1. rhombohedral CaLaGaGeTe2 [R-3m, no. 166]: r2SCAN volume 31.4 A^3/atom
2. Ca3ZnSi2 [Pnma]: r2SCAN volume 24.9 A^3/atom
3. orthorhombic ZnV2O6 [Pbcn, no. 60]: r2SCAN+rVV10 volume 9.9 A^3/atom; vs measured: ZnV2O6 (C2): volume 11.07 Å³/atom (diffraction)
4. cubic CoCuBeSi [F-43m, no. 216]: r2SCAN volume 10.1 A^3/atom
5. orthorhombic GdTi4C2O4 [Cmcm, no. 63]: r2SCAN volume 10.7 A^3/atom
6. tetragonal SrZrVGeO [P4/nmm, no. 129]: r2SCAN volume 17.1 A^3/atom
7. CuGaHfS3 [Cmcm]: r2SCAN+rVV10 volume 19.2 A^3/atom
8. rhombohedral GaS [R-3m, no. 166]: r2SCAN+rVV10 volume 21.6 A^3/atom; vs measured: GaS (P63/mmc): volume 21.57 Å³/atom (diffraction)